NaPb3 in P4/mmm, -1.5% biaxial strain in the (110) plane
functional: r²SCAN
lattice parameter along the a axis: 4.853 Å
c-axis lattice parameter: 4.931 Å
ρ_calc: 9.225 g/cm³
mean nearest-neighbour distance: 3.365 Å
shortest Na–X distance (X in the first shell): 3.365 Å
longest Na–neighbour distance in the first coordination sphere: 3.496 Å

BaSrTi2O6 in Pmm2
functional: PBEsol
me*: 0.57 m_e

Y166 in P6/mmm, -1.2% uniaxial strain along [0001]
functional: PBE
mean transverse strain ε_trans: 0.194 %

K2RbBiCl6 in Fm-3m, at 1.5 GPa
functional: PBEsol
me*: 0.59 m_e

spinel CdIn2O4 in Fd-3m
functional: SevenNet-0+D3(BJ) (machine-learned potential)
ΔEf: -1.5 eV per atom

TiSi5C6 in P3m1
functional: PBE
cell volume per atom: 11 Å^3/atom

HS in Fm-3m
functional: r2SCAN+rVV10
ρ_calc: 2.862 g/cm³
mean nearest-neighbour distance: 2.125 Å
lattice parameter along the a axis: 4.249 Å
min. NN distance for H: 2.125 Å

AgIn in R-3m, +3% biaxial strain in the (0001) plane, other dimensions held
functional: PET-MAD-S 1.6 (machine-learned potential)
E_strained − E_unstrained: 11.62 meV/atom
mean in-plane stress (negative in compression): 2.905 GPa

BO2N, sheet, -1% uniaxial strain in its plane, at right angles to a shortest lattice vector
functional: PBE0@PBE
remark: doubtful
ionization energy: 9.1 eV

CaTiAsBr in Pmm2
functional: revPBE
magnetization M: 0.5 μB/atom

LuLaIr6B4 in P6/mmm, +3% uniaxial strain along [0001]
functional: PET-OMat-S (machine-learned potential)
E_strained − E_unstrained: 6.437 meV/atom
uniaxial normal stress (compression negative): 5.454 GPa

Ti2C in Fd-3m
functional: GFN1-xTB (tight binding)
cell volume per atom: 13 Å^3/atom

Ga6AlP3As4 in R3m, +2% biaxial strain in the (0001) plane, other dimensions held
functional: PBEsol
mean nearest-neighbour distance: 2.421 Å
shortest Ga–X distance (X in the first shell): 2.370 Å
longest Ga–neighbour distance in the first coordination sphere: 2.468 Å

ZnNb2Se6 in P42/mnm, at 4 GPa
functional: PBE
D(E) averaged from about 0.4 eV below to about 0.4 eV above EF: 0.476 states/eV per atom

PtHgIn in P3m1, -3.6% biaxial strain in the (0001) plane, other dimensions held
functional: r²SCAN
mean nearest-neighbour distance: 2.697 Å
shortest Hg–X distance (X in the first shell): 2.703 Å
longest Hg–neighbour distance in the first coordination sphere: 3.211 Å

Hf2Mo2C3 in R3m, +2% biaxial strain in the (11-20) plane
functional: PBE
εzz (z normal to the (11-20) plane): -1.400 %

Mg2TiGeO6 in R3, +0.8% biaxial strain in the (0001) plane
functional: rigid-ion Morse (force field)
cell volume per atom: 10 Å^3/atom

Al2PSb in R3m, +1% biaxial strain in the (0001) plane, other dimensions held
functional: LDA
E_strained − E_unstrained: 2.472 meV/atom
mean in-plane stress (negative in compression): 1.605 GPa

wurtzite SiGe, +2.4% biaxial strain in the (0001) plane
functional: MACE-MPA-0 (machine-learned potential)
remark: without LO-TO splitting
maximum zone-center phonon frequency (no LO-TO splitting): 297 cm-1
observed: Si0.5Ge0.5 (diamond-type random alloy, Fd-3m): highest zone-centre phonon 490 cm⁻¹ (film, 300 K, Raman scattering)

Ni2PCl in P-4m2, +3% biaxial strain in the (001) plane
functional: PBE
εzz (z normal to the (001) plane): -2.026 %

Li4Cr3FeO8 in C2
functional: r²SCAN
largest on-site spin moment: 4.090 μB

Cd8S4Se3Te in P3m1
functional: Stillinger-Weber (force field)
lowest optical phonon frequency at Γ (imaginary shown as negative): 27.86 cm-1

Si2CGe in P3m1
functional: PBEsol
lowest optical phonon frequency at Γ (imaginary shown as negative): 100.2 cm-1

ScYN2 in P4/mmm
functional: MACE-MPA-0 (machine-learned potential)
lowest optical phonon frequency at Γ (imaginary shown as negative): -81.60 cm-1